When h-BN (uniaxially strained by +1.6% along [11$\bar{2}$0]) is calculated with GFN1-xTB (tight binding) (remark: without LO-TO splitting), the highest phonon wavenumber at q = 0 (without LO–TO splitting) is 1235 cm^-1. When unstrained BN (hexagonal, P63/mmc) is measured, the highest zone-centre phonon is 1370 cm⁻¹ (Lorentz oscillator parameters from literature infrared data).
We ran DFT (PBEsol) on beta-PdZn in P4/mmm (uniaxially strained by -1.6% along [001]) (remark: without LO-TO splitting) and found that its highest phonon wavenumber at q = 0 (without LO–TO splitting) is 216 cm^-1.
We ran DFT (PBEsol) on a sheet of BiSbTe3 (+1.6% biaxial strain in its plane) (remark: without LO-TO splitting) and found that its highest phonon wavenumber at q = 0 (without LO–TO splitting) is 163 cm^-1.
We ran LAK on NaCl-type SrS (remark: without LO-TO splitting) and found that its highest phonon wavenumber at q = 0 (without LO–TO splitting) is 185 cm^-1. In experiments on SrS (Fm-3m), the zone-centre TO phonon is 194 cm⁻¹ (NaCl type).